Crystal, Symmetry, System, Theory, Remark, Result, measured
cubic V6SiAs, "Pm-3, no. 200", -, DFT (PBE), -, lattice constant a 4.718 Å; density 6.462 g/cm³; mean distance to the nearest neighbour 2.388 Å, -
trigonal PdAu2In, "P3m1, no. 156", external pressure of 8 GPa, DFT (PBEsol), -, density of states within about 0.2 eV of the Fermi level 0.370 states/eV per atom; mean Fermi velocity 7.488 10⁵ m/s, -
rhombohedral Sb, R-3m, "+2% uniaxial strain along [11-20], other dimensions held", DFT (PBEsol), without LO-TO splitting, top optical phonon 138 cm⁻¹, "unstrained Sb (rhombohedral beta-antimony, R-3m): highest zone-centre phonon = 150.1 cm⁻¹ (Raman microscopy)"
trigonal WTaS2Se2, "P3m1, no. 156", -, r2SCAN meta-GGA, -, density of states within about 0.4 eV of the Fermi level 0.329 states/eV per atom, -